Calculated properties

formula & symmetry & case & method & remark & result & measured \\
\hline
In$_2$GaPAs$_2$ & I$\bar{4}$m2 & - & LDA & - & shear modulus (Hill average) 34.60 GPa; Young's modulus (Hill average) 88.52 GPa; elastic constant C11 119.0 GPa; elastic constant C12 29.15 GPa; elastic constant C13 51.48 GPa; elastic constant C33 99.62 GPa & - \\
CoNi$_2$In & P4/mmm & - & r²SCAN & doubtful & shear modulus (Hill average) 51.93 GPa; Young's modulus (Hill average) 140.3 GPa; elastic constant C11 188.2 GPa; elastic constant C12 151.6 GPa; elastic constant C13 136.8 GPa; elastic constant C33 187.8 GPa & - \\
In$_4$NP$_2$As & P3m1 & - & PET-MAD-S 1.6 (machine-learned potential) & - & shear modulus (Hill average) 30.58 GPa; Young's modulus (Hill average) 80.26 GPa; elastic constant C11 110.6 GPa; elastic constant C12 51.79 GPa; elastic constant C13 43.70 GPa; elastic constant C33 143.2 GPa & - \\
BaCa$_2$Cu$_2$Al$_2$ & R$\bar{3}$m & - & MACE-MPA-0 (machine-learned potential) & doubtful: it relaxed to a cell whose proportions differ from the given one's by over 8% & shear modulus (Hill average) 13.08 GPa; Young's modulus (Hill average) 34.02 GPa; elastic constant C11 59.24 GPa; elastic constant C12 26.33 GPa; elastic constant C13 26.12 GPa; elastic constant C33 23.80 GPa & - \\
Na$_4$CdAs$_2$ & R$\bar{3}$m & - & PET-OMAD-S+D3(BJ) (machine-learned potential) & - & shear modulus (Hill average) 11.79 GPa; Young's modulus (Hill average) 30.39 GPa; elastic constant C11 45.78 GPa; elastic constant C12 11.56 GPa; elastic constant C13 11.13 GPa; elastic constant C33 57.29 GPa & - \\
SrPtBr$_6$ & R$\bar{3}$ & - & PET-OMat-S (machine-learned potential) & - & shear modulus (Hill average) 7.66 GPa; Young's modulus (Hill average) 20.10 GPa; elastic constant C11 26.40 GPa; elastic constant C12 9.21 GPa; elastic constant C13 14.33 GPa; elastic constant C33 36.43 GPa & - \\
BiSF & Pnma & - & r²SCAN+D3(BJ) & - & shear modulus (Hill average) 36.72 GPa; Young's modulus (Hill average) 88.55 GPa; Poisson's ratio (Hill average) 0.206; longitudinal speed of sound in a polycrystal 3.583 km/s; transverse speed of sound in a polycrystal 2.180 km/s & - \\
IrNiSi & P4/nmm & - & PET-OMat-S (machine-learned potential) & - & shear modulus (Hill average) 73.99 GPa; Young's modulus (Hill average) 199.5 GPa; elastic constant C11 255.1 GPa; elastic constant C12 187.8 GPa; elastic constant C13 186.8 GPa; elastic constant C33 372.1 GPa & - \\
Ac$_2$HfN$_2$S$_2$ & I4/mmm & - & SevenNet-l3i5+D3(BJ) (machine-learned potential) & - & shear modulus (Hill average) 66.84 GPa; Young's modulus (Hill average) 172.6 GPa; elastic constant C11 277.3 GPa; elastic constant C12 105.8 GPa; elastic constant C13 58.58 GPa; elastic constant C33 247.9 GPa & - \\
Al$_2$PAs & R$\bar{3}$m & at the lattice parameters of Ga$_2$PAs & GFN1-xTB (tight binding) & - & shear modulus (Hill average) 21.39 GPa; Young's modulus (Hill average) 54.54 GPa; elastic constant C11 61.15 GPa; elastic constant C12 23.04 GPa; elastic constant C13 24.21 GPa; elastic constant C33 111.1 GPa & - \\
Cd$_5$Be$_2$Se$_2$Te$_5$ & R3m & - & SevenNet-l3i5+D3(BJ) (machine-learned potential) & - & shear modulus (Hill average) 8.57 GPa; Young's modulus (Hill average) 24.14 GPa; elastic constant C11 51.86 GPa; elastic constant C12 42.61 GPa; elastic constant C13 31.43 GPa; elastic constant C33 86.28 GPa & - \\
PtAg$_3$ & I4/mmm & - & PET-OMat-S (machine-learned potential) & - & shear modulus (Hill average) 33.88 GPa; Young's modulus (Hill average) 92.87 GPa; elastic constant C11 146.7 GPa; elastic constant C12 101.4 GPa; elastic constant C13 109.4 GPa; elastic constant C33 141.6 GPa & - \\
LaFeO3 & Imma & - & r²SCAN & - & shear modulus (Hill average) 74.00 GPa; Young's modulus (Hill average) 195.1 GPa; largest spin moment on one atom 3.912 μB; Poisson's ratio (Hill average) 0.318; longitudinal speed of sound in a polycrystal 6.452 km/s & LaFeO3 (Pnma): Young's modulus 213 GPa (ceramic); LaFeO3 (orthorhombic perovskite, Pnma): ordered moment 3.9 μB (for Fe) \\
Nb$_3$AlN & Cmcm & at the lattice parameters of Nb$_3$GaN & PET-MAD-S 1.6 (machine-learned potential) & - & shear modulus (Hill average) 108.3 GPa; Young's modulus (Hill average) 276.7 GPa; Poisson's ratio (Hill average) 0.277; longitudinal speed of sound in a polycrystal 6.909 km/s; transverse speed of sound in a polycrystal 3.838 km/s; elastic Debye temperature 522.7 K & - \\
LaPdCuGa & R3m & - & PET-OMat-S (machine-learned potential) & - & shear modulus (Hill average) 26.66 GPa; Young's modulus (Hill average) 71.43 GPa; elastic constant C11 124.5 GPa; elastic constant C12 58.59 GPa; elastic constant C13 49.81 GPa; elastic constant C33 105.9 GPa & - \\
TaPt$_5$ & C2/m & - & EAM (force field) & - & shear modulus (Hill average) 34.73 GPa; Young's modulus (Hill average) 99.14 GPa; Poisson's ratio (Hill average) 0.427; longitudinal speed of sound in a polycrystal 3.645 km/s; transverse speed of sound in a polycrystal 1.299 km/s; elastic Debye temperature 176.0 K & - \\
HfPd$_6$Ag & Amm2 & - & PET-OMat-S (machine-learned potential) & - & shear modulus (Hill average) 52.22 GPa; Young's modulus (Hill average) 140.4 GPa; highest zone-centre vibration of the computed cell 198.8 cm⁻¹; energy relative to the P4/mmm order 7.051 meV/atom; Poisson's ratio (Hill average) 0.344; longitudinal speed of sound in a polycrystal 4.286 km/s & - \\
Ba3SnO4 & Pmm2 & - & r²SCAN & - & shear modulus (Hill average) 31.91 GPa; Young's modulus (Hill average) 83.19 GPa; Poisson's ratio (Hill average) 0.303; longitudinal speed of sound in a polycrystal 4.249 km/s; transverse speed of sound in a polycrystal 2.257 km/s & - \\
GaAlAs$_2$ & C2/m & - & PET-OMAD-S+D3(BJ) (machine-learned potential) & - & shear modulus (Hill average) 30.18 GPa; Young's modulus (Hill average) 78.40 GPa; Poisson's ratio (Hill average) 0.299; Vickers hardness (empirical estimate) 4.557 GPa; longitudinal speed of sound in a polycrystal 4.823 km/s; transverse speed of sound in a polycrystal 2.583 km/s & - \\
VMnPt4Al2 & No. 99 & - & PET-OMat-S (machine-learned potential) & - & shear modulus (Hill average) 74.16 GPa; Young's modulus (Hill average) 196.0 GPa; elastic constant C11 251.8 GPa; elastic constant C12 159.8 GPa; elastic constant C13 134.5 GPa; elastic constant C33 285.4 GPa & - \\
HfPtSi & P$\bar{6}$2m & - & SevenNet-l3i5 (machine-learned potential) & - & shear modulus (Hill average) 59.05 GPa; Young's modulus (Hill average) 160.5 GPa; elastic constant C11 267.6 GPa; elastic constant C12 154.2 GPa; elastic constant C13 152.7 GPa; elastic constant C33 252.1 GPa & - \\
HfTi$_2$NiSi$_4$ & Pm & - & MACE-MPA-0 (machine-learned potential) & - & shear modulus (Hill average) 52.41 GPa; Young's modulus (Hill average) 141.2 GPa; Poisson's ratio (Hill average) 0.347; longitudinal speed of sound in a polycrystal 5.943 km/s; transverse speed of sound in a polycrystal 2.880 km/s; elastic Debye temperature 394.0 K & - \\
ScMnGe & P4/nmm & - & SevenNet-l3i5 (machine-learned potential) & - & shear modulus (Hill average) 32.20 GPa; Young's modulus (Hill average) 86.57 GPa; energy relative to the P-62m structure -2.13 meV/atom; Poisson's ratio (Hill average) 0.344; longitudinal speed of sound in a polycrystal 4.904 km/s; transverse speed of sound in a polycrystal 2.389 km/s & - \\
Cd4ZnHgSe6 & P1 & - & SevenNet-0+D3(BJ) (machine-learned potential) & - & shear modulus (Hill average) 11.10 GPa; Young's modulus (Hill average) 31.02 GPa; Poisson's ratio (Hill average) 0.398; longitudinal speed of sound in a polycrystal 3.323 km/s; transverse speed of sound in a polycrystal 1.369 km/s; elastic Debye temperature 152.3 K & - \\